Computed values

Calculations on 2H-TaS2 with PBE+D3(BJ) yield an a-axis lattice constant of 3.301 Å, a c lattice constant of 12.02 Å, a ρ of 7.173 g cm⁻³ and a ⟨d_NN⟩ of 2.468 Å. When TaS2 (P63/mmc) is measured, a = 3.315 Å (powder X-ray diffraction) and the density is 6.86 g/cm³ (hexagonal).
Calculations on Ni6PtIrSi8 (Pm) with MACE-MPA-0 (machine-learned potential) yield a bulk modulus K of 168 GPa.
Calculations on GaInScN3 (P3m1) with PET-OMAD-S (machine-learned potential) yield a heat of formation of -0.66 eV atom⁻¹.
With MACE-MPA-0 (machine-learned potential), we obtain for zinc-blende ZnSe (-1.5% (001) biaxial strain) a strain-induced change in total energy of 2.380 meV/atom and a half-trace of the in-plane stress tensor (compression negative) of -1.083 GPa.